We ran DFT-PBEsol on a 2D sheet of tungsten rhenium oxide WReO₆ (remark: doubtful) and found that its density of electronic states g(E) within roughly 0.2 eV on either side of the Fermi level is 0.273 states/eV per atom.
We ran DFT-PBE on tetragonal strontium manganese aluminum oxide Sr₂MnAlO₆ (space group P4/mmm) (using the Sr₂MnFeO₆ cell parameters) and found that its density of electronic states g(E) within roughly 0.2 eV on either side of the Fermi level is 0.564 states/eV per atom, its spin polarization ratio near the Fermi energy is 60.73 % and its largest local spin magnetic moment μ_spin is 2.065 μ_B.
When Li2AuP (space group P63/mmc) (-1.2% biaxial strain in the (0001) plane) is calculated with DFT-PBEsol, the density of electronic states g(E) within roughly 0.2 eV on either side of the Fermi level is 0.082 states/eV per atom, the strain energy per atom is 3.373 meV per atom and the average of the two in-plane principal stresses (tension taken as positive) is -3.110 GPa.
We ran DFT (LDA) on beta-tin-type InSb (space group I4̄m2) and found that its density of electronic states g(E) within roughly 0.2 eV on either side of the Fermi level is 0.395 states/eV per atom and its average electron speed at the Fermi level is 12.28 10⁵ m/s.
We ran DFT-PBE on monoclinic GeC (space group Cm) and found that its density of electronic states g(E) within roughly 0.2 eV on either side of the Fermi level is 0.153 states/eV per atom.
When orthorhombic lithium antimonide LiSb₂ (space group Cmcm) (-0.75% (100) biaxial strain) is calculated with r2SCAN+D3(BJ), the density of electronic states g(E) within roughly 0.2 eV on either side of the Fermi level is 0.359 states/eV per atom.
When tetragonal bismuth copper oxide Bi₂CuO₄ (space group I4/mmm) is calculated with PBE+D3(BJ) (remark: doubtful), the density of electronic states g(E) within roughly 0.2 eV on either side of the Fermi level is 0.187 states/eV per atom.
When hcp Cu (space group P6₃/mmc) (+2.25% (101̄0) biaxial strain) is calculated with LDA (VWN), the density of electronic states g(E) within roughly 0.2 eV on either side of the Fermi level is 0.328 states/eV per atom and the average electron speed at the Fermi level is 9.750 10⁵ m/s.
We ran optB86b-vdW on Mn3RuSi4 (space group R3) (at 4 GPa) and found that its density of electronic states g(E) within roughly 0.2 eV on either side of the Fermi level is 0.673 states/eV per atom, its spin polarization ratio near the Fermi energy is -45.33 % and its largest local spin magnetic moment μ_spin is 0.931 μ_B.
We ran DFT-PBE on hexagonal tantalum vanadium nitride Ta₂VN₃ (space group P6̄m2) (remark: doubtful) and found that its density of electronic states g(E) within roughly 0.2 eV on either side of the Fermi level is 0.073 states/eV per atom.
We ran DFT (r2SCAN) on hexagonal close-packed Os (remark: doubtful) and found that its density of electronic states g(E) within roughly 0.2 eV on either side of the Fermi level is 0.561 states/eV per atom.
When IrCu3 (space group R-3m) is calculated with DFT-PBE, the density of electronic states g(E) within roughly 0.2 eV on either side of the Fermi level is 0.599 states/eV per atom and the average electron speed at the Fermi level is 4.594 10⁵ m/s.
When FeB-type YCu (space group Pnma) is calculated with DFT-PBEsol, the density of electronic states g(E) within roughly 0.2 eV on either side of the Fermi level is 0.686 states/eV per atom.
When VSiC2 (space group P63mc) is calculated with DFT-PBEsol, the density of electronic states g(E) within roughly 0.2 eV on either side of the Fermi level is 0.498 states/eV per atom.
When tetragonal Ti₂Ru₃Al₃ intermetallic (space group P4̄m2) (+1.6% (100) biaxial strain) is calculated with DFT-PBEsol, the density of electronic states g(E) within roughly 0.2 eV on either side of the Fermi level is 0.518 states/eV per atom.
Measurements on FePt (P4/mmm) find an ordered moment of 2.8 μB (for Fe). We ran DFT-PBE on cubic FePt intermetallic (space group Pm3̄m) (remark: not the ground state) and found that its density of electronic states g(E) within roughly 0.2 eV on either side of the Fermi level is 1.366 states/eV per atom, its average electron speed at the Fermi level is 3.166 10⁵ m/s, its spin polarization ratio near the Fermi energy is -79.01 % and its largest local spin magnetic moment μ_spin is 2.994 μ_B.